Computed values

formula & space group & case & functional & remark & net magnetic moment [μB per atom] & experiment \\
\hline
FeGeOS & P2$_1$2$_1$2$_1$ & (010) surface, film thickness 3.6 Å & r2SCAN & - & 0.57 & - \\
HfIrCoIn & F-43m & (110) surface, 4.5 Å film & r2SCAN & - & 0.16 & - \\
Co$_4$Pt$_5$Zn & P4/mmm & - & HSE06 & doubtful: the cells may be in different spin or electronic states, so their differences needn't come from the stated change & 1.02 & - \\
MnRhSb & F-43m & - & LDA & - & 1.03 & saturation moment per atom 1.21 μB (C1_b half-Heusler) \\
CuNiO$_2$ & - & (100)-cut slab, thickness ≈ 7 Å, indices referred to the ordered cell, Na substituted for the outermost Cu & r2SCAN & - & 0.12 & - \\
Ba2CaRuO6 & Fm-3m & - & PBEsol & not the ground state & 0.19 & - \\
gadolinium(III) oxide & - & (0001)-cut slab, ca. 12 Å thick, outermost oxygen exchanged for sulfur & PBEsol & - & 2.80 & - \\
MgCrO$_3$ & R$\bar{3}$ & - & HSE06 & - & 0.40 & - \\
neptunium monotelluride & Pm$\bar{3}$m & (110) surface, film thickness 10.4 Å & HSE06 & doubtful: the run may have ended in a false, metastable or unconverged electronic or spin state & 2.46 & - \\
plutonium monosilicide & Pnma & (001) surface, film thickness 5.6 Å & GAM & - & 3.08 & - \\
Fe$_4$CoSi & P4/mmm & (110) surface, film thickness 7.9 Å & PBEsol & - & 1.69 & - \\
CoNiCu2 & P3m1 & (11-20) surface, 5.0 Å film & HSE06 & - & 0.72 & - \\
orthorhombic europium trifluoride & - & - & r2SCAN & - & 1.50 & - \\
Gd2AgZn & P4/mmm & - & r2SCAN & - & 3.75 & - \\
FeNiTi$_2$O$_6$ & R3 & - & r2SCAN+rVV10 & - & 0.60 & - \\
NiCu$_5$ & P$\bar{3}$m1 & (10$\bar{1}$0) surface, film thickness 6.5 Å & LDA & - & 0.05 & - \\
FePd$_3$ & R$\bar{3}$m & (11$\bar{2}$0) surface, film thickness 5.4 Å & PBEsol & - & 0.99 & - \\
USn3 & Pm-3m & (111) surface, 7.9 Å film & r2SCAN & not the ground state; doubtful & 0.65 & - \\
ordered FeCo$_2$Si$_{1.5}$Ge$_{0.5}$ & Pmm2 & - & r2SCAN & - & 0.61 & - \\
Sc$_5$CoAg$_4$ & P4/mmm & (110) surface, film thickness 4.6 Å & PBEsol+SOC & doubtful & 0.00 & - \\
vanadium diselenide & P$\bar{6}$m2 & - & SCAN+rVV10 & - & 0.33 & - \\
Ce$_4$Pd$_8$CuPtGa$_6$ & I$\bar{4}$2m & - & r2SCAN & doubtful: the cells may be in different spin or electronic states, so their differences needn't come from the stated change & 0.20 & - \\
L12 Ni$_3$Fe & - & - & TM & - & 1.23 & saturation moment per atom 1.2 μB (Cu3Au type, 0 K, ordered state) \\
Fe$_4$PtNi & Pmmm & (110) surface, film thickness 6.2 Å & LDA & - & 2.03 & - \\
uranium diarsenide & Pnma & - & r2SCAN & - & 0.68 & - \\
TiIr$_2$RhAl$_4$ & R$\bar{3}$m & (11$\bar{2}$0) surface, film thickness 6.4 Å & HISS & not the ground state & 0.15 & - \\
ScFeAl$_2$ & P4/mmm & - & HSE06 & - & 0.79 & - \\
PrAlGe & I4$_1$md & - & PBEsol+SOC & - & 0.74 & net moment 0.767 μB/atom (along c, at a low temperature, from the magnetisation, on a single crystal) \\
NpAs & Fm-3m & (001) surface, 14.3 Å film & LDA & - & 1.87 & - \\
Fe$_3$Pt & I4/mmm & (100) surface, film thickness 7.3 Å & HSE06 & doubtful: the run may have ended in a false, metastable or unconverged electronic or spin state & 2.45 & - \\
double perovskite La2ZnIrO6 & - & (010) surface plane, 8.6 Å film & HSE12s & - & 0.10 & - \\
Ru$_2$Ir$_2$Co & R3m & (11$\bar{2}$0) surface, film thickness 9.3 Å & PBEsol & - & 0.30 & - \\